Calculations on AuF3 (space group C2/m, monoclinic) with PET-OMat-S+D3(BJ) (machine-learned potential) yield a V/N of 16.4 Å^3/atom.
With r²SCAN+D3(BJ), we obtain for Sr2SnO4 (space group Fddd, orthorhombic) a V/N of 17.5 Å^3/atom.
With PBEsol, we obtain for Sc2InGaO6 (space group R3, rhombohedral) (R3 ordering, 67% unlike pairs) a V/N of 12.2 Å^3/atom.
Calculations on O (space group P41212, tetragonal) (under 2 GPa) with SCAN+rVV10 yield a V/N of 13.7 Å^3/atom.
Calculations on Zr2NbReS8 (space group Imm2) (+1.5% uniaxial strain along [001]) with rVV10 yield a V/N of 20.9 Å^3/atom.
Calculations on Co6NiTa2Sn2 (space group P3m1, trigonal) with r²SCAN+rVV10 yield a V/N of 13.4 Å^3/atom.
Calculations on Ti2Si3C5 (space group I-4m2, tetragonal) with r2SCAN yield a V/N of 11.4 Å^3/atom.
With PBEsol, we obtain for Rb2TlBr3 (space group Immm) a V/N of 38.3 Å^3/atom.
Calculations on Fe2Pt3Ni7 (space group C2/m) with SevenNet-l3i5 (machine-learned potential) yield a V/N of 12.2 Å^3/atom.
Calculations on C6H5IN2 (space group P-1, triclinic) with rVV10 yield a V/N of 13.2 Å^3/atom.
With HSE06, we obtain for Na2MgZrSeS3 (space group Pm, monoclinic) a V/N of 20.9 Å^3/atom.
Calculations on Ti6C3S2 (space group C2/m) (+2% biaxial strain in the (100) plane) with MACE-MPA-0 (machine-learned potential) yield a V/N of 13.5 Å^3/atom.
With PET-OMat-S+D3(BJ) (machine-learned potential), we obtain for SbF3 (space group Ama2) a V/N of 16.1 Å^3/atom. Experimentally, it has a volume of 16.76 Å³/atom (diffraction).
With PET-MAD-S 1.6 (machine-learned potential), we obtain for SbGa3Se4Te2 (space group Cm, monoclinic) (+0.8% uniaxial deformation along [100]) a V/N of 29.9 Å^3/atom.
Calculations on hexagonal La2O2S (biaxial ε_∥ = +1.5%, (0001) plane) with optB86b-vdW yield a V/N of 19.9 Å^3/atom. In experiments on unstrained La2O2S (P-3m1), the volume is 19.70 Å³/atom (diffraction).
Calculations on TiCo2Sn (space group P4/mmm, tetragonal) (biaxial ε_∥ = +1%, (001) plane) with PBEsol yield a V/N of 13.9 Å^3/atom. In experiments on unstrained TiCo2Sn (Fm-3m), the volume is 13.91 Å³/atom (diffraction).
With PBEsol, we obtain for LaRuZn (space group P-62m, hexagonal) a V/N of 19.4 Å^3/atom.
Calculations on In2B2PAsSb2 (space group Amm2, orthorhombic) with PBEsol yield a V/N of 22.0 Å^3/atom.
Calculations on CoAgCu2 (space group Pmm2) with PBEsol yield a V/N of 12.5 Å^3/atom.
Calculations on Mg4ZnTe5 (space group R-3m, rhombohedral) with PET-OMat-S (machine-learned potential) yield a V/N of 26.2 Å^3/atom.
With r2SCAN, we obtain for Ga6AlP6As (space group R3m, rhombohedral) (under 4 GPa) a V/N of 19.8 Å^3/atom.
Calculations on SrHfTeO6 (space group P312, trigonal) with PBE0 yield a V/N of 14.7 Å^3/atom.
With r²SCAN+D3(BJ), we obtain for GaS (space group R-3m, rhombohedral) a V/N of 21.5 Å^3/atom. When GaS (P63/mmc) is measured, the volume is 21.57 Å³/atom (diffraction).
Calculations on InAl3SbAs3 (space group P3m1, trigonal) (biaxial ε_∥ = -2%, (0001) plane) with r2SCAN yield a V/N of 25.0 Å^3/atom.
With PET-OMat-S+D3(BJ) (machine-learned potential), we obtain for CuSiO3 (space group Pmma, orthorhombic) (biaxial ε_∥ = -1.6%, (001) plane) (remark: not the ground state) a V/N of 11.4 Å^3/atom. Experimentally, unstrained CuSiO3 (R-3) has a volume of 15.50 Å³/atom (diffraction).
Calculations on Sc4RuPd2Zn (space group R-3m, rhombohedral) with HSEsol yield a V/N of 17.2 Å^3/atom.
Calculations on TiNb3Co7Cu (space group R3m) with PET-OMat-S (machine-learned potential) yield a V/N of 12.7 Å^3/atom.
Calculations on RbBrF2 (space group R-3m, rhombohedral) with HSE06 yield a V/N of 27.8 Å^3/atom.
Calculations on LaCu2BiO2Te2 (space group Cmm2, orthorhombic) with PBEsol yield a V/N of 19.3 Å^3/atom.
With LDA, we obtain for AuCuGaAl (space group F-43m, cubic) a V/N of 14.4 Å^3/atom.
Calculations on Sr2NbO4 (space group I4/mmm, tetragonal) with r2SCAN yield a V/N of 14.6 Å^3/atom.
Calculations on Zr2W2N3 (space group C2/m, monoclinic) (+1.6% uniaxial deformation along [100]) with PET-OMat-S (machine-learned potential) yield a V/N of 12.6 Å^3/atom.